Computed values

NbTeF2 [P4/mmm], +3.6% biaxial strain in the (001) plane by GGA-PBEsol => lowest ω_opt(Γ) (< 0 if imaginary) 68.35 cm-1
Au₃Cd [Pm3̄m], under an applied pressure of 6 GPa by GGA-PBE (remark: doubtful) => ⟨vF⟩ 11.23 10⁵ m/s
InGaCuO₄ [R3m] by PW91 => net magnetization 0.14 μ_B/atom
ordered CdSe₀.₅Te₀.₅ [R3m], (0001) plane strained biaxially by -2% by bond-order (force field) (remark: without LO-TO splitting) => top zone-centre optical mode 220 cm-1
MoSn₃S₈ [R3̄m] by PET-OMat-S (machine-learned potential) (remark: not the ground state) => elastic tensor component C44 23.07 GPa, Poisson's ratio from the Hill-averaged bulk and shear moduli 0.225, polycrystalline longitudinal elastic wave velocity vl 3.938 km/s, transverse elastic wave velocity in the polycrystal 2.346 km/s, elastic Debye temperature θD 266.8 K
ordered Ta₀.₇₅Nb₀.₂₅Ni₂ [P3m1] by GGA-PBEsol => calculated Eg 0.00 eV
RuCo₂NiSi₈ [C2/m], +1% biaxial (010) strain at constant perpendicular cell length by GGA-PBE (remark: doubtful: the average over energy may be far from the value at the Fermi level itself, and can even change the other way) => average DOS within approximately ±0.4 eV of the Fermi level 0.387 states/eV per atom
Cu₂MnF₈ [P2₁/c] by PBE+U => unit-cell parameter a 5.484 angstrom, unit-cell edge length b 4.639 angstrom, c-axis length 10.96 angstrom, β angle of the conventional unit cell 106.0 deg
AgNbO₃ [P4/mbm] by SCAN => calculated smallest valence-to-conduction band gap at the same k-point 1.272 eV; vs lab value: AgNbO3 (Pbcm): band gap = 2.8 eV (polycrystal, UV-vis absorption)
Ag₆GaSb [Pmm2] by PBE+D4 => average DOS within approximately ±0.2 eV of the Fermi level 0.287 states/eV per atom
HfZr3O8 [C2/c] by GGA-PBEsol (remark: doubtful) => reciprocal of the direction-averaged inverse hole effective mass 1.619 m₀
ordered Ge₀.₈₇₅Si₀.₁₂₅ [P3m1], -0.75% [112̄0] uniaxial strain by GFN1-xTB (tight binding) => lowest ω_opt(Γ) (< 0 if imaginary) 41.62 cm-1